Calculated properties

Task: estimate the PBE result for O2 Sn1 Zn1 (P3m1).
Answer: theoretical minimum vertical band gap 0.750 eV

Task: estimate the revPBE+D3(BJ) result for 2H-AlN (-1.5% (0001) biaxial strain).
Answer: volume 10.1 Å³/atom
Measurements on unstrained AlN (P63mc) find a volume of 10.43 Å³/atom (diffraction).

Task: estimate the HSE06 result for Al1 Bi1 Fe2 O6 (R3).
Answer: theoretical energy gap 2.71 eV

Q: What does LDA give for Fe1 Mn1 Ni6 (P4/mmm) (+1% (100) biaxial strain)?
A: The net spin moment is 1.23 μB/atom.

Task: estimate the PBE result for Al1 As4 Ga3 (Pmm2) (+1% (100) biaxial strain).
Answer: volume 24.2 Å³/atom

Q: What does r2SCAN give for S8 Ta1 W3 (Pmm2) (+2% biaxial (010) strain at constant perpendicular cell length)?
A: The density of states N(E) averaged over approximately EF ± 0.4 eV is 0.194 states/eV per atom.

Q: What does PBEsol give for a 2D form of Ge1 Sb2 Se1 Te3 (strained +1.2% along both in-plane axes) (remark: doubtful)?
A: The ionisation energy is 5.09 eV.

Task: estimate the PBEsol result for Ba1 Pb3 (R-3m) (-0.75% (0001) biaxial strain) (remark: doubtful).
Answer: E_strained − E_unstrained 0.728 meV/atom

Task: estimate the WC result for Ge2 Pb1 Si1 (P-4m2).
Answer: density of states N(E) averaged over approximately EF ± 0.2 eV 0.117 states/eV per atom

Task: estimate the MEAM (force field) result for fluorite-type PtAl2 (Fm-3m) (+2% (001) biaxial strain) (remark: without LO-TO splitting).
Answer: maximum zone-center phonon frequency (no LO-TO splitting) 395 cm^-1

Task: estimate the PBEsol result for Au3 Pd3 Sn2 (Amm2) (remark: doubtful).
Answer: lattice parameter c 9.827 Å

Q: What does PBE+D3(BJ) give for Ag1 Cu2 Sn1 (Pm)?
A: The volume is 15.8 Å³/atom.

Q: What does rSCAN give for Cd2 Cl3 Hg2 I5 (Pmm2)?
A: The direction-averaged hole mass mh (harmonic mean) is 0.856 mₑ.

Task: estimate the HSE06 result for Ge1 Se4 Sn1 (P-3m1).
Answer: theoretical energy gap 0.57 eV

Q: What does SevenNet-0 (machine-learned potential) give for Cr1 Mo1 N2 (Pmm2)?
A: The bulk modulus B is 342 GPa.

Q: What does PBE give for Ca1 O6 Pb1 Ru2 (I-42m)?
A: The volume is 12.2 Å³/atom.